First-principles data

Pb4TeSe3 in Pm-3m / PET-OMAD-S (machine-learned potential) / polycrystalline shear modulus in the Voigt-Reuss-Hill approximation: 21.16 GPa / Young's modulus E in the Hill approximation: 55.09 GPa / highest Γ-point phonon frequency of the simulation cell: 98.80 1/cm / ΔE_mix vs. Fm-3m PbSe and Fm-3m PbTe: 24.55 meV atom⁻¹ / VRH Poisson's ratio: 0.301 / isotropic aggregate VP: 2.995 km s⁻¹
rock salt magnesium monosulfide / PET-OMAD-S (machine-learned potential) / polycrystalline shear modulus in the Voigt-Reuss-Hill approximation: 54.18 GPa / Young's modulus E in the Hill approximation: 129.7 GPa / elastic stiffness c11: 144.8 GPa / elastic stiffness c12: 34.62 GPa / elastic stiffness c44: 53.58 GPa / VRH Poisson's ratio: 0.197
ordered ZnSe0.5Te0.5 in P-4m2, -3.6% (001) biaxial strain / PBEsol / polycrystalline shear modulus in the Voigt-Reuss-Hill approximation: 25.13 GPa / Young's modulus E in the Hill approximation: 66.95 GPa / elastic stiffness c11: 111.8 GPa / elastic stiffness c12: 33.18 GPa / elastic stiffness c13: 52.45 GPa
lithium fluoride / PBEsol / polycrystalline shear modulus in the Voigt-Reuss-Hill approximation: 52.35 GPa / Young's modulus E in the Hill approximation: 126.7 GPa / elastic stiffness c11: 127.0 GPa / elastic stiffness c12: 45.60 GPa / elastic stiffness c44: 61.97 GPa [experiment: shear modulus 48.46 GPa (rock salt, 297 K, adiabatic, Hill average from single-crystal constants, resonance), Young's modulus 113 GPa (polycrystal, 298 K), C11 111.2 GPa (single crystal, 300 K, adiabatic), C12 47.67 GPa (NaCl type, single crystal, 298 K, adiabatic), C44 63.64 GPa (NaCl type, single crystal, 298 K)]
AlCuAg in F-43m / PET-OMat-S (machine-learned potential) / polycrystalline shear modulus in the Voigt-Reuss-Hill approximation: 5.70 GPa / Young's modulus E in the Hill approximation: 16.74 GPa / elastic stiffness c11: 94.02 GPa / elastic stiffness c12: 82.03 GPa / elastic stiffness c44: 5.52 GPa / VRH Poisson's ratio: 0.468
MoTiN2 in Imm2 / PET-MAD-S 1.6 (machine-learned potential) / polycrystalline shear modulus in the Voigt-Reuss-Hill approximation: 205.0 GPa / Young's modulus E in the Hill approximation: 485.1 GPa / VRH Poisson's ratio: 0.183 / isotropic aggregate VP: 8.524 km s⁻¹ / speed of sound (shear waves, polycrystal): 5.310 km s⁻¹ / elastic Debye temperature θD: 813.8 K
ordered Sc0.5In0.5N in P4/mmm / r2SCAN / polycrystalline shear modulus in the Voigt-Reuss-Hill approximation: 126.5 GPa / Young's modulus E in the Hill approximation: 312.8 GPa / elastic stiffness c11: 395.8 GPa / elastic stiffness c12: 75.77 GPa / elastic stiffness c13: 130.6 GPa
Pt2Li in Fd-3m / PET-OMAD-S (machine-learned potential) / polycrystalline shear modulus in the Voigt-Reuss-Hill approximation: 81.13 GPa / Young's modulus E in the Hill approximation: 207.5 GPa / elastic stiffness c11: 230.8 GPa / elastic stiffness c12: 119.3 GPa / elastic stiffness c44: 104.3 GPa / VRH Poisson's ratio: 0.279
GaBP2 in P3m1 / PET-MAD-S 1.6 (machine-learned potential) / polycrystalline shear modulus in the Voigt-Reuss-Hill approximation: 80.88 GPa / Young's modulus E in the Hill approximation: 195.5 GPa / elastic stiffness c11: 212.7 GPa / elastic stiffness c12: 56.08 GPa / elastic stiffness c13: 43.24 GPa / elastic stiffness c33: 305.4 GPa
B2 caesium chloride, at 3 GPa / PET-OMAD-S (machine-learned potential) / polycrystalline shear modulus in the Voigt-Reuss-Hill approximation: 17.52 GPa / Young's modulus E in the Hill approximation: 44.62 GPa / elastic stiffness c11: 53.50 GPa / elastic stiffness c12: 22.50 GPa / elastic stiffness c44: 19.01 GPa / VRH Poisson's ratio: 0.274 [experiment: CsCl (CsCl type, Pm-3m) at ambient pressure: C12 8.82 GPa (single crystal, 298 K, adiabatic), C44 8.04 GPa (single crystal, 298 K); CsCl (Pm-3m) at ambient pressure: shear modulus 10.1 GPa (298 K, Hill average of single-crystal elastic constants, ultrasonic), C11 36.44 GPa (single crystal, 298 K); CsCl (cubic, Pm-3m) at ambient pressure: Young's modulus 25 GPa (293 K, polycrystal average from single-crystal data), Poisson's ratio 0.27 (polycrystal, 293 K)]
zinc-blende InP in F-43m, +1.5% biaxial strain in the (111) plane / PBEsol / polycrystalline shear modulus in the Voigt-Reuss-Hill approximation: 31.85 GPa / Young's modulus E in the Hill approximation: 81.21 GPa / strain energy per atom: 4.817 meV atom⁻¹ / half-trace of the in-plane stress tensor (compression negative): 1.983 GPa / VRH Poisson's ratio: 0.275 [experiment: InP (zincblende, F-43m): Poisson's ratio 0.37 (single crystal, 300 K, stress and strain within (111) plane, derived from measured elastic constants, ultrasound velocity); unstrained InP (F-43m): shear modulus 34 GPa, Young's modulus 89 GPa]
CsCl-type CsBr in Pm-3m / PBEsol / polycrystalline shear modulus in the Voigt-Reuss-Hill approximation: 9.50 GPa / Young's modulus E in the Hill approximation: 23.76 GPa / elastic stiffness c11: 31.23 GPa / elastic stiffness c12: 8.17 GPa / elastic stiffness c44: 8.35 GPa [experiment: shear modulus 9 GPa (polycrystal, 260 K, Hill average computed from single-crystal elastic constants), Young's modulus 22.39 GPa (CsCl structure, polycrystal, 298 K, Voigt-Reuss-Hill average of single-crystal constants, from single-crystal elastic constants), C11 31 GPa (CsCl structure, single crystal, 298 K, adiabatic, ultrasonic), C12 8.4 GPa (CsCl type, single crystal, 298 K), C44 7.5 GPa (single crystal, 293 K, ultrasonic)]
rutile GeO2 in P42/mnm / PBEsol / polycrystalline shear modulus in the Voigt-Reuss-Hill approximation: 132.6 GPa / Young's modulus E in the Hill approximation: 333.7 GPa / elastic stiffness c11: 293.3 GPa / elastic stiffness c12: 172.0 GPa / elastic stiffness c13: 166.8 GPa / elastic stiffness c33: 534.1 GPa [experiment: shear modulus 150 GPa (tetragonal), Young's modulus 378 GPa (tetragonal), C11 337.2 GPa (single crystal, ultrasonics), C12 188.2 GPa (rutile structure, 298 K), C13 187.4 GPa (rutile structure, 298 K), C33 599.4 GPa (single crystal, ultrasonics)]
AlCoCu2 in P4mm / EAM (force field) (remark: doubtful: it relaxed to a cell whose proportions differ from the given one's by over 8%) / polycrystalline shear modulus in the Voigt-Reuss-Hill approximation: 31.34 GPa / Young's modulus E in the Hill approximation: 85.55 GPa / elastic stiffness c11: 116.4 GPa / elastic stiffness c12: 101.2 GPa / elastic stiffness c13: 101.1 GPa / elastic stiffness c33: 111.7 GPa
rock salt tin monophosphide / PET-OMat-S (machine-learned potential) / polycrystalline shear modulus in the Voigt-Reuss-Hill approximation: 40.99 GPa / Young's modulus E in the Hill approximation: 101.8 GPa / elastic stiffness c11: 148.8 GPa / elastic stiffness c12: 24.43 GPa / elastic stiffness c44: 30.82 GPa / VRH Poisson's ratio: 0.242
Zn5Ca in P6/mmm / PET-OMAD-S (machine-learned potential) / polycrystalline shear modulus in the Voigt-Reuss-Hill approximation: 40.22 GPa / Young's modulus E in the Hill approximation: 101.3 GPa / elastic stiffness c11: 111.3 GPa / elastic stiffness c12: 44.03 GPa / elastic stiffness c13: 44.18 GPa / elastic stiffness c33: 148.8 GPa
rock-salt CaO in Fm-3m / PET-OMAD-S (machine-learned potential) / polycrystalline shear modulus in the Voigt-Reuss-Hill approximation: 76.16 GPa / Young's modulus E in the Hill approximation: 185.6 GPa / elastic stiffness c11: 217.8 GPa / elastic stiffness c12: 55.89 GPa / elastic stiffness c44: 73.12 GPa / VRH Poisson's ratio: 0.218 [experiment: shear modulus 80.59 GPa (B1), Young's modulus 181 GPa (polycrystal, 273 K), C11 223 GPa (NaCl type, single crystal, 298 K, adiabatic), C12 62 GPa, C44 80.6 GPa (298 K, quoted from Dragoo and Spain), Poisson's ratio 0.218 (rock salt, 298 K, Hill average of single-crystal constants, pulse ultrasonics)]
ordered Sc0.5Al0.5N in P3m1 / PBEsol / polycrystalline shear modulus in the Voigt-Reuss-Hill approximation: 62.43 GPa / Young's modulus E in the Hill approximation: 166.0 GPa / elastic stiffness c11: 271.6 GPa / elastic stiffness c12: 126.5 GPa / elastic stiffness c13: 133.0 GPa
magnesium selenide in Cmc21 / PBEsol / polycrystalline shear modulus in the Voigt-Reuss-Hill approximation: 14.59 GPa / Young's modulus E in the Hill approximation: 39.74 GPa / highest Γ-point phonon frequency of the simulation cell: 311.0 1/cm / VRH Poisson's ratio: 0.362 / isotropic aggregate VP: 4.535 km s⁻¹ / speed of sound (shear waves, polycrystal): 2.109 km s⁻¹
ordered Mg0.5Cd0.5S in P3m1 / PBEsol / polycrystalline shear modulus in the Voigt-Reuss-Hill approximation: 17.15 GPa / Young's modulus E in the Hill approximation: 46.94 GPa / elastic stiffness c11: 84.45 GPa / elastic stiffness c12: 51.17 GPa / elastic stiffness c13: 43.93 GPa
marcasite iron disulphide / PET-OMAD-S (machine-learned potential) / polycrystalline shear modulus in the Voigt-Reuss-Hill approximation: 126.5 GPa / Young's modulus E in the Hill approximation: 301.6 GPa / VRH Poisson's ratio: 0.192 / isotropic aggregate VP: 8.060 km s⁻¹ / speed of sound (shear waves, polycrystal): 4.977 km s⁻¹ / elastic Debye temperature θD: 695.1 K [experiment: FeS2 (Pa-3): shear modulus 125.7 GPa (295 K, Voigt-Reuss-Hill average of measured elastic constants), transverse speed of sound 5.006 km/s (295 K, Voigt-Reuss-Hill average of measured elastic constants); FeS2 (phase not stated): Debye temperature 645 K (22 to 57 K, calorimetric, mean value fitted over temperature range); FeS2 (pyrite, Pa-3): Young's modulus 299.9 GPa, Poisson's ratio 0.137, longitudinal speed of sound 8.1 km/s (isotropic polycrystalline average)]
carborundum in P-6m2 / PBEsol / polycrystalline shear modulus in the Voigt-Reuss-Hill approximation: 157.9 GPa / Young's modulus E in the Hill approximation: 374.9 GPa / elastic stiffness c11: 475.4 GPa / elastic stiffness c12: 90.66 GPa / elastic stiffness c13: 33.98 GPa [experiment: SiC (4-layer polytype, P63mc): Young's modulus 434 GPa (ceramic, mixed 4H/6H, powder with 0.98 wt% O, 3.12 g/cm3); SiC (alpha, P63mc): shear modulus 180 GPa (ceramic, 298 K, sintered, nearly fully dense, B and C sintering aids)]
L12 Ni3Ge in Pm-3m / PET-OMAD-S (machine-learned potential) / polycrystalline shear modulus in the Voigt-Reuss-Hill approximation: 93.25 GPa / Young's modulus E in the Hill approximation: 243.4 GPa / elastic stiffness c11: 302.8 GPa / elastic stiffness c12: 160.9 GPa / elastic stiffness c44: 112.0 GPa / VRH Poisson's ratio: 0.305 [experiment: C11 263 GPa (L12), C12 143 GPa (L12), C44 103 GPa (single crystal)]
CsCl-type osmium monosilicide / PET-OMAD-S (machine-learned potential) / polycrystalline shear modulus in the Voigt-Reuss-Hill approximation: 134.8 GPa / Young's modulus E in the Hill approximation: 349.7 GPa / elastic stiffness c11: 494.9 GPa / elastic stiffness c12: 182.0 GPa / elastic stiffness c44: 122.1 GPa / VRH Poisson's ratio: 0.296